Heusler AlTiNi2 was studied in AM05, where its spin moment at the Ni site equals 0.00 Bohr magnetons.
tricalcium tungstate (P2_1/c) was studied in optB86b-vdW, where its heat of formation equals -3.03 eV/atom. In experiments on it, the formation enthalpy is -2930 kJ/mol (298 K, thermochemical tables).
boron suboxide (R-3m) was studied in vdW-DF3-opt2, where its lattice constant a equals 5.377 Å and its cell length c equals 12.263 Å. Experimentally, it has a = 5.386, c = 12.319 Å (diffraction).
barium pentatitanate (P2_1/c) was studied in BLYP, where its εs equals 69.2. In experiments on BaTi5O11 (P21/c), the static permittivity is 42 (monoclinic, ceramic, microwave frequency).